Crystal; Symmetry; System; experimental value; Theory; Theoretical Eg^dir [eV]
ordered Zr0.5Ti0.5O2; #7; -; Zr0.5Ti0.5O2 (alloy, Pbcn): band gap = 3.65 eV (diffuse reflectance at room temperature); HSE06; 4.676
BaPbHf2O6; #25; -; -; PBEsol+U; 3.700
In2AlP3; #119; -; -; HSE06@PBE; 2.092
ordered Hf0.5Zr0.5O2; #59; at 4.5 GPa; -; HSE06@PBE; 6.304